Calculated properties

We ran GGA-PBEsol on Cd5ZnSSe5 [P3m1] and found that its onset energy of strong light absorption (abs. coeff. 10/μm) is 2.488 eV, its power reflection coefficient at 589 nm is 24.31 %, its RI at 589 nm is 2.896, its extinction coefficient at 589 nm is 0.354, its RI at 193 nm is 1.958 and its extinction coefficient at 193 nm is 2.024.
We ran r²SCANh on Sr2CaB6O12 [R-3] and found that its onset energy of strong light absorption (abs. coeff. 10/μm) is 8.169 eV, its power reflection coefficient at 589 nm is 5.741 %, its RI at 589 nm is 1.630, its extinction coefficient at 589 nm is 0.000, its RI at 193 nm is 1.819 and its extinction coefficient at 193 nm is 0.000.
When alpha-Ga2O3 [R-3c] (+6.75% shear strain between [11-20] and [1-100]) is calculated with GGA-PBEsol, the onset energy of strong light absorption (abs. coeff. 10/μm) is 4.136 eV, the power reflection coefficient at 589 nm is 13.58 %, the RI at 589 nm is 2.167, the extinction coefficient at 589 nm is 0.000, the RI at 193 nm is 2.661 and the extinction coefficient at 193 nm is 0.504. As measured, Ga2O3 (R-3c) has a refractive index of 2.01 (film, 269 nm, at 633 nm, spectroscopic ellipsometry).
We ran GGA-PBEsol on CaCu2SiTe3S [Pc] and found that its onset energy of strong light absorption (abs. coeff. 10/μm) is 1.835 eV, its power reflection coefficient at 589 nm is 37.85 %, its RI at 589 nm is 3.925, its extinction coefficient at 589 nm is 1.003, its RI at 193 nm is 1.683 and its extinction coefficient at 193 nm is 2.069.
When SnS2 (tin(IV) sulfide) [P-6m2] is calculated with HSE06+D3(BJ), the onset energy of strong light absorption (abs. coeff. 10/μm) is 2.503 eV, the power reflection coefficient at 589 nm is 26.65 %, the RI at 589 nm is 3.119, the RI at 193 nm is 3.146 and the extinction coefficient at 193 nm is 1.801. As measured, SnS2 (P-3m1) has a refractive index of 2.85 (in the basal plane).
When HfTiGe2O8 [I-4] (ε_biax = +1.6% in the (001) plane, all other strains zero) is calculated with r2SCAN meta-GGA, the onset energy of strong light absorption (abs. coeff. 10/μm) is 3.011 eV, the power reflection coefficient at 589 nm is 17.07 %, the RI at 589 nm is 2.408, the extinction coefficient at 589 nm is 0.000, the RI at 193 nm is 2.046 and the extinction coefficient at 193 nm is 1.218.
We ran DD-r²SCANH on the lanthanum molybdenum nitride LaMoN3 [Ama2] (lattice parameters set to YMoN3 values) and found that its onset energy of strong light absorption (abs. coeff. 10/μm) is 2.983 eV, its power reflection coefficient at 589 nm is 25.69 %, its RI at 589 nm is 3.056, its extinction coefficient at 589 nm is 0.001, its RI at 193 nm is 2.396 and its extinction coefficient at 193 nm is 1.652.
We ran r2SCAN meta-GGA on γ-germanium(IV) nitride [Fd-3m] and found that its onset energy of strong light absorption (abs. coeff. 10/μm) is 4.261 eV, its power reflection coefficient at 589 nm is 19.44 %, its RI at 589 nm is 2.577, its extinction coefficient at 589 nm is 0.000, its RI at 193 nm is 3.092 and its extinction coefficient at 193 nm is 0.972. Experimentally, it has a refractive index of 2.4 (Brillouin scattering combined with laser ultrasonics).
When AlSCl [R3m] is calculated with rev-vdW-DF2, the onset energy of strong light absorption (abs. coeff. 10/μm) is 4.764 eV, the power reflection coefficient at 589 nm is 13.56 %, the RI at 589 nm is 2.166, the extinction coefficient at 589 nm is 0.000, the RI at 193 nm is 2.237 and the extinction coefficient at 193 nm is 1.620.
We ran r2SCAN meta-GGA on ordered Sn0.75Ge0.25O2 [Immm] ((001) biaxial strain, ε = -1.6%) and found that its onset energy of strong light absorption (abs. coeff. 10/μm) is 4.340 eV, its power reflection coefficient at 589 nm is 11.22 %, its RI at 589 nm is 2.007, its extinction coefficient at 589 nm is 0.000, its RI at 193 nm is 2.251 and its extinction coefficient at 193 nm is 0.321.
We ran SCAN on tetragonal PbBi2Ta2O9 and found that its onset energy of strong light absorption (abs. coeff. 10/μm) is 3.864 eV, its power reflection coefficient at 589 nm is 19.93 %, its RI at 589 nm is 2.613, its extinction coefficient at 589 nm is 0.000, its RI at 193 nm is 2.373 and its extinction coefficient at 193 nm is 1.957.
We ran evGW@r²SCAN on the copper cadmium gallium telluride CuCd2GaTe4 [Pmn21] and found that its onset energy of strong light absorption (abs. coeff. 10/μm) is 2.353 eV, its power reflection coefficient at 589 nm is 27.74 %, its RI at 589 nm is 3.193, its RI at 193 nm is 1.794 and its extinction coefficient at 193 nm is 2.244.